vdW-DF predicts that CrFe2Ru (I4/mmm) (remark: doubtful) has a net magnetic moment μ of 0.34 Bohr magnetons per atom.
rSCAN predicts that TiReFe$_4$ (F$\bar{4}$3m, no. 216) (remark: doubtful: it includes the strain energy of another functional's geometry) has an E$_f$ of -0.04 eV per atom.
rev-vdW-DF2 gives zinc silicon nitride (ZnSiN$_2$) (P$\bar{6}$m2, no. 187) a mean density of states in a window of roughly ±0.2 eV centred on E$_F$ of 0.284 states/eV per atom and an average Fermi velocity of 4.921 10⁵ m/s.
BLYP predicts that Mn$_4$Fe (I4/m, no. 87) (remark: doubtful: it includes the strain energy of another functional's geometry) has an E$_f$ of 0.15 eV per atom.
DFT (PBEsol) predicts that Ni$_{10}$Au$_2$In$_3$Bi (Pmmm, no. 47) has an E$_f$ of -0.03 eV per atom.
mTASK gives VNi6Si (P4/mmm) a mean density of states in a window of roughly ±0.2 eV centred on E$_F$ of 0.646 states/eV per atom.
hybrid DFT (HSE06) gives MoPtAu (Cmmm, no. 65) (with the lattice vectors of MoPdPt) a θ$_D$^el of 342.4 K.
DFT (r2SCAN) gives TiCu$_2$Zn (P4/mmm, no. 123) a length of lattice vector a of 2.817 Å, a c lattice constant of 6.691 Å, a ρ of 7.518 g/cm³ and a mean nearest-neighbor separation of 2.566 Å.
Measurements on TeO2 (P41212) find a volume of 14.70 Å³/atom (diffraction). r2SCAN+D3(BJ) gives tellurium(IV) oxide (TeO$_2$) (Ima2, no. 46) an average volume per atom of 16.3 Å³ per atom.
PET-OMAD-S (machine-learned potential) gives W$_2$Zr$_3$C$_5$ (R$\bar{3}$m, no. 166) an E$_f$ of -0.53 eV per atom.
MN15-L predicts that ordered Zr$_{0.5}$Ti$_{0.5}$Si$_2$ (P$\bar{1}$, no. 2) (shear strain of +1.5% between the [100] and [010] directions) has a mean density of states in a window of roughly ±0.4 eV centred on E$_F$ of 0.263 states/eV per atom.
DFT (r2SCAN) predicts that RuNi$_3$Co$_2$ (P3m1, no. 156) (remark: doubtful: it includes the strain energy of another functional's geometry) has an E$_f$ of 0.11 eV per atom.